Calculated properties

| compound | symmetry | method | remark | result | observed |
|---|---|---|---|---|---|
| lithium gadolinium double tungstate | P-1 | r²SCAN | - | calculated bandgap energy 3.8 eV | - |
| AlIn$_2$Ag$_6$ | C2/c | r²SCAN | - | silver 4d occupation number per atom 9.8; DOS-weighted average of E − E$_F$ over occupied Ag 4d states -5.36 eV; indium 5s occupation number per atom 1.4; DOS-weighted average of E − E$_F$ over occupied In 5s states -5.73 eV; indium 5p occupation number per atom 2.4; DOS-weighted average of E − E$_F$ over occupied In 5p states -3.48 eV | - |
| InMgBa | P4/nmm | r²SCAN | - | mean Bader basin volume V$_{Bader}$ of Ba 34.4 Å³; mean Bader basin volume V$_{Bader}$ of Mg 11.2 Å³; mean Bader basin volume V$_{Bader}$ of In 57.9 Å³ | - |
| Rh$_2$Ni$_5$Co | Pbam | r²SCAN | - | average volume per atom 12 Å³ per atom | - |
| CrTa$_4$ | I4/m | r²SCAN | - | plasma frequency 5.33 eV; √⟨v_F²⟩ 4.15 ×10⁵ m/s; ρ·λ 7.57 ×10⁻¹⁶ Ω m²; min. plasma freq. 4.52 eV; maximum plasma frequency 6.66 eV; resistivity × MFP along the best axis 4.99 ×10⁻¹⁶ Ω m² | - |
| V$_4$O$_7$F$_5$ | P1 | r²SCAN+U | - | elastic constant C$_{24}$ 17.8 GPa; elastic constant C$_{25}$ -3.4 GPa; elastic constant C$_{26}$ -0.2 GPa; elastic constant C$_{34}$ 10.5 GPa; elastic constant C$_{35}$ -0.7 GPa; elastic constant C$_{36}$ -2.0 GPa | - |
| Ti$_4$ScTe$_8$ | R-3m | r²SCAN+rVV10 | - | tellurium 5p occupation number per atom 4.5; DOS-weighted average of E − E$_F$ over occupied Te 5p states -3.12 eV | - |
| Tb2O2S | P-3m1 | r²SCAN | - | energy offset between the first and second valence bands 0.00 eV | - |
| NaCl-type thallium monoiodide | - | r²SCAN+rVV10 | - | B/G 2.73; longitudinal sound velocity 2.05 km/s; shear sound velocity 1.02 km/s; average speed of sound 1.14 km/s; θ$_{Debye}$ 98 K; minimum phonon thermal conductivity 0.19 W/m-K | TlI (Cmcm): Debye temperature = 103 K (polycrystal, calorimetric, specific heat at 1.7-20 K) |
| La3AcCu2O8 | P4mm | r²SCAN | - | closest Cu–O contact distance 2.01 Å; closest La–O contact distance 2.37 Å; closest Ac–O contact distance 2.44 Å | - |
| Au$_{11}$PdLa | C2/m | r²SCAN | - | Re(ε) at 633 nm -7.2; optical dielectric constant (imaginary part, 633 nm) 17 | - |
| C8H12Cl2CuN6 | P21/c | r²SCAN+rVV10 | - | B/G 2.15; longitudinal sound velocity 3.82 km/s; shear sound velocity 2.05 km/s; average speed of sound 2.29 km/s; θ$_{Debye}$ 310 K; minimum phonon thermal conductivity 0.92 W/m-K | - |
| MnAgCsCl$_6$ | P312 | r²SCAN+U+rVV10 | - | mean atoms-in-molecules (AIM) charge on Cs 0.90 e; mean atoms-in-molecules (AIM) charge on Ag 0.94 e; mean atoms-in-molecules (AIM) charge on Mn 1.52 e; mean atoms-in-molecules (AIM) charge on Cl -0.56 e | - |
| Na4RuN3 | Cc | r²SCAN shifted to the HSE06 gap | - | refractive index at 589 nm for light polarized along b 1.86; 589 nm refractive index for polarization 16° off the c-axis 2.03; n (λ = 589 nm, E at 41° to a) 2.36 | - |
| Hf$_3$Se$_2$ | I4/mmm | r²SCAN+rVV10 | metallic, and in good metals electrons carry most of the heat | electronic thermal conductivity at 300 K from the Wiedemann–Franz law (r2SCAN) 26 W/m-K; B/G 1.35; longitudinal sound velocity 3.55 km/s; shear sound velocity 2.17 km/s; average speed of sound 2.40 km/s; θ$_{Debye}$ 258 K; minimum phonon thermal conductivity 0.58 W/m-K | - |
| CoLi$_6$O$_4$ | P4$_2$/nmc | r²SCAN+U | - | enthalpy of formation -1.9 eV/atom | - |